Computed values

Ta2NbWRu2 (Cmmm) was studied in HSEsol (remark: without LO-TO splitting), where its highest Γ-point phonon frequency equals 250 cm-1. GeBiTe₃ (R3̄, No. 148) was studied in PBEsol+D3(BJ) (remark: without LO-TO splitting), where its highest Γ-point phonon frequency equals 293 cm-1. Al₂ZrSr₂BaO₉ (P3̄m1, No. 164) ((0001) biaxial strain, ε = +0.5%) was studied in PET-OMat-S (machine-learned potential) (remark: without LO-TO splitting), where its highest Γ-point phonon frequency equals 739 cm-1. ZnCN₂ (zinc carbodiimide) (I4̄2d, No. 122) was studied in r²SCAN (remark: without LO-TO splitting), where its highest Γ-point phonon frequency equals 2109 cm-1. Ca₂Nb₂O₇ (calcium pyroniobate) (C2/m, No. 12) was studied in PET-OMAD-S (machine-learned potential) (remark: without LO-TO splitting), where its highest Γ-point phonon frequency equals 856 cm-1. LaNbO4 (I41/a) was studied in PBEsol (remark: without LO-TO splitting), where its highest Γ-point phonon frequency equals 792 cm-1. Experiment gives LaNbO4 (monoclinic fergusonite, C2/c) a highest zone-centre phonon of 803.4 cm⁻¹ (powder, 300 K, Raman spectroscopy). Sr₂AlNbO₆ (strontium aluminum niobate) (I4/m, No. 87) was studied in PBEsol (remark: without LO-TO splitting), where its highest Γ-point phonon frequency equals 835 cm-1. Within r²SCAN, β-trisilicon tetranitride (P6₃/m, No. 176) (remark: without LO-TO splitting) is found to have a highest Γ-point phonon frequency of 1069 cm-1. When Si3N4 (P63/m) is measured, the highest zone-centre phonon is 1045 cm⁻¹ (beta, ceramic, 300 K, micro-Raman). ZnMg₃O₄ (C2/m, No. 12) (at 3 GPa) was studied in PBEsol (remark: without LO-TO splitting), where its highest Γ-point phonon frequency equals 562 cm-1. Within LDA, AlB2-type vanadium diboride (under +4.5% shear between [0001] and [11̄00]) (remark: without LO-TO splitting) is found to have a highest Γ-point phonon frequency of 958 cm-1. cubic SnCo₂Nb was studied in HSE06 (remark: without LO-TO splitting), where its highest Γ-point phonon frequency equals 214 cm-1. Within HSEsol, BeKP (P6̄m2, No. 187) (remark: without LO-TO splitting) is found to have a highest Γ-point phonon frequency of 630 cm-1.